Relaxed structures from a DFT study of interstitial Ni in Sb2Te3 (R-3m)

They can include metastable forms and reference structures, such as a clean host or a free molecule. Learned potentials proposed many of the starting structures, and made any amorphous part.

A periodic cell (NiSb20Te30, charge +2), relaxed in DD-RSH-CAM with forces of up to 0.11 eV/Å left:
51
Lattice="10.7161 -3.7122 0 -4.2864 2.4748 -10.3073 0 14.8487 0" pbc="T T T"
Te 4.259 2.472 -10.274
Te -2.178 6.176 -10.28
Te -2.121 13.563 -10.297
Te 6.446 13.582 -10.248
Sb 2.264 1.288 -8.49
Sb 0.027 4.919 -8.424
Sb -2.141 8.404 -8.446
Sb 4.272 12.372 -8.371
Sb 6.384 1.207 -8.299
Sb 4.259 4.94 -8.312
Sb 2.12 8.636 -8.312
Sb 6.402 8.675 -8.325
Sb -2.225 16.199 -8.31
Sb -0.075 12.428 -8.011
Te 4.256 -0.032 -6.663
Te 2.165 3.709 -6.696
Te -0.031 7.342 -6.694
Te 6.388 11.107 -6.652
Te 6.391 3.684 -6.642
Te -2.189 3.761 -6.646
Te 4.243 7.435 -6.637
Te 2.089 11.11 -6.584
Te -2.266 11.132 -6.533
Te -0.014 15.421 -6.267
Ni -1.207 13.32 -5.853
Te 0.006 2.244 -3.866
Te 4.318 2.384 -3.761
Te 8.545 2.485 -3.751
Te 6.449 -1.312 -3.7
Te 2.159 6.244 -3.725
Te 6.393 6.161 -3.713
Te -0.012 9.915 -3.657
Te 4.279 9.863 -3.689
Te 2.149 13.485 -3.717
Te 8.589 9.842 -3.516
Sb 2.211 1.106 -2.205
Sb -0.005 5.116 -2.166
Sb 8.464 -2.505 -1.968
Sb 6.363 1.256 -2.028
Sb 8.54 4.985 -2.029
Sb 6.312 8.591 -1.973
Sb 2.12 8.702 -1.973
Sb 4.311 12.328 -1.992
Sb 4.26 5.031 -1.943
Sb 0.069 12.28 -1.822
Te -0.021 7.306 -0.152
Te 4.279 -0.022 -0.061
Te 4.26 7.366 -0.071
Te 6.412 3.698 -0.032
Te 8.546 7.362 -0.018
Te 6.413 11.098 -0.039

A periodic cell (NiSb20Te30, charge +2, net moment 2 μB), relaxed in DD-RSH-CAM:
51
Lattice="10.7161 -3.7122 0 -4.2864 2.4748 -10.3073 0 14.8487 0" pbc="T T T"
Te 4.326 2.565 -10.274
Te 2.144 6.183 -10.303
Te -0.041 9.872 -10.265
Te 2.11 13.6 -10.258
Sb 2.282 1.363 -8.484
Sb -2.148 8.395 -8.507
Sb 4.145 12.46 -8.512
Sb 0.036 4.901 -8.36
Sb 6.397 8.64 -8.431
Sb -2.146 16.131 -8.383
Sb 6.435 1.193 -8.277
Sb 4.307 5.002 -8.251
Sb 2.116 8.623 -8.306
Sb 0.026 12.305 -8.287
Te 4.246 0.006 -6.679
Te -0.043 7.384 -6.675
Te -2.211 10.983 -6.686
Te 6.446 11.105 -6.682
Te -2.151 3.714 -6.636
Te 2.151 3.732 -6.631
Te 6.426 3.701 -6.625
Te 4.272 7.472 -6.617
Te 2.137 11.13 -6.647
Te 0.016 14.925 -6.623
Ni -2.112 13.504 -5.883
Te 6.477 -1.219 -3.68
Te 0.003 2.426 -3.7
Te 4.311 2.436 -3.715
Te 8.592 2.444 -3.706
Te 2.191 6.166 -3.722
Te 6.423 6.152 -3.676
Te 0.014 9.862 -3.654
Te 4.294 9.865 -3.689
Te 2.162 13.534 -3.722
Te 8.581 9.908 -3.296
Sb 2.141 1.165 -2.088
Sb 0.061 4.992 -2.097
Sb 4.261 12.393 -2.093
Sb 6.42 1.269 -1.972
Sb 4.294 4.909 -1.998
Sb 8.577 4.912 -1.989
Sb 2.113 8.646 -1.966
Sb 8.565 -2.305 -1.896
Sb 6.289 8.568 -1.939
Sb 0.081 12.244 -1.819
Te 4.301 -0.02 -0.026
Te 2.133 3.622 -0.039
Te -0.01 7.375 -0.047
Te 8.564 7.396 -0.018
Te 2.202 11.1 -0.003
Te 0.007 14.843 -0.003
